Task: estimate the r²SCAN result for the (010) surface of CdHgSe2 [Cm] (6.5 Å film).
Answer: electron affinity 4.31 eV

Q: What does r2SCAN+SOC give for a La$_\text{Nb}$ center in β-Nb$_2$C (1 of 18 replaced)?
A: The density of electronic states g(E) within roughly 0.4 eV on either side of the Fermi level is 0.535 states/eV per atom.

Q: What does r2SCAN+SOC give for a Ru$_\text{Zr}^{0}$ center (11-fold site) in RuZrSi [Cc] (36-site supercell) (remark: doubtful: the average over energy may be far from the value at the Fermi level itself, and can even change the other way)?
A: The density of electronic states g(E) within roughly 0.4 eV on either side of the Fermi level is 0.411 states/eV per atom.

Task: estimate the DFT-LDA result for anti-CdI2-type Ta$_2$C.
Answer: density of electronic states g(E) within roughly 0.4 eV on either side of the Fermi level 0.302 states/eV per atom

Q: What does vdW-DF give for the (110) surface of MnFe3PtPd [Pmm2] (8.5 Å film)?
A: The work function φ is 4.46 eV.

Q: What does r2SCAN+SOC give for Cu$_4$AgTi [F-43m]?
A: The density of electronic states g(E) within roughly 0.4 eV on either side of the Fermi level is 0.577 states/eV per atom.

Q: What does GGA-PBEsol give for a Cd$_\text{Ga}$ center in chalcopyrite GaAgSe$_2$ [I-42d] (1 of 10 replaced)?
A: The theoretical maximum gap around the Fermi energy is 0.221 eV and the theoretical HOMO-LUMO gap is 0.000 eV.
As measured, undoped GaAgSe2 (I-42d) has a band gap of 1.83 eV.

Q: What does TM give for a Fe$_\text{Al}$ center in chalcopyrite AlCuS$_2$ (1 of 8 replaced)?
A: The total magnetic moment per cell is 5 Bohr magnetons and the maximum local spin moment is 3.464 Bohr magnetons.

Q: What does vdW-DF-C09 give for a V$_\text{Mg}^{0}$ center (site 2 of 3) in BiRh$_6$Mg$_5$ [C2/m] (36-site supercell)?
A: The density of electronic states g(E) within roughly 0.4 eV on either side of the Fermi level is 0.514 states/eV per atom.

Task: estimate the r2SCAN+D3(BJ) result for an Al$_\text{Cu}^{0}$ center (next to 4 Al and 8 Pt) in AlCu$_2$Pt$_4$Ru [P4/mmm] (pure-element reservoirs, 32-atom supercell).
Answer: E$_f$ -1.76 eV

Task: estimate the DFT-LDA result for a (110)-oriented surface of half-Heusler NiScSb (film 10.7 angstroms in thickness) (remark: doubtful: the gap is so narrow that the bands may be crossed or inverted).
Answer: theoretical band-gap energy 0.06 eV
Experiment gives bulk NiScSb (F-43m) a band gap of 0.38 eV (Arrhenius fit of resistivity).

Q: What does HISS give for a (110)-oriented surface of Cu$_5$Ag [P4/mmm] (film 7.5 angstroms in thickness) (remark: doubtful: it includes the strain energy of another functional's geometry)?
A: The surface energy per unit area is 1.23 J m-2.

Q: What does HSE give for a V$_\text{O}^{0}$ center (site 3 of 3) in ZnMg$_5$O$_6$ [P-3m1] (pure-element reservoirs, 48-atom supercell) (remark: doubtful: it includes the strain energy of another functional's geometry)?
A: The E$_f$ is 5.53 eV.

Q: What does r²SCAN give for a (110)-oriented surface of InRuSc [I4mm] (film 7.1 angstroms in thickness)?
A: The work function φ is 4.16 eV.

Task: estimate the HSE result for a (10-10)-oriented surface of MnBaP$_2$S$_8$ [P-3] (film 10.0 angstroms in thickness).
Answer: maximum local spin moment 3.780 Bohr magnetons

Task: estimate the HSE result for Ga$_3$In$_3$P$_2$As$_4$ [C222].
Answer: theoretical band-gap energy 0.99 eV

Task: estimate the GGA-PBEsol result for elpasolite LaNaCs$_2$Br$_6$ [Fm-3m].
Answer: max. Γ phonon freq. (computed cell) 181.3 1/cm

Task: estimate the optPBE-vdW result for Pd$_3$Ti$_2$ZrGeSi$_2$ [Cm].
Answer: theoretical band-gap energy 0.73 eV

Q: What does PET-OMat-S (machine-learned potential) give for a V$_\text{Pd}^{0}$ center (10-fold site) in Al$_2$Pd$_4$YLa [P-6m2] (pure-element reservoirs, 32-atom supercell)?
A: The E$_f$ is 1.90 eV.

Q: What does LDA+U give for a Cu$_\text{i}^{0}$ center in SnTiBa$_2$O$_6$ [Amm2] (30-site supercell) (remark: doubtful)?
A: The total magnetic moment per cell is 0.000 Bohr magnetons and the maximum local spin moment is 0.000 Bohr magnetons.

Task: estimate the r²SCAN result for a Sn$_\text{i}^{0}$ center in SnInAu [Cm] (36-site supercell).
Answer: maximum host-atom displacement 0.368 Å

Task: estimate the DFT-LDA result for a (110) film of MnNi3Ga (about 8 Å thick (on the ordered crystal's own axes)).
Answer: total magnetic moment per atom 0.73 Bohr magnetons per atom

Q: What does r²SCAN give for a (10-11)-oriented surface of Cu$_2$Pt$_2$Co [R-3m] (film 6.9 angstroms in thickness)?
A: The work function φ is 5.01 eV.

Q: What does HSE give for Sc3Ga [Pm-3m]?
A: The theoretical band-gap energy is 0.00 eV.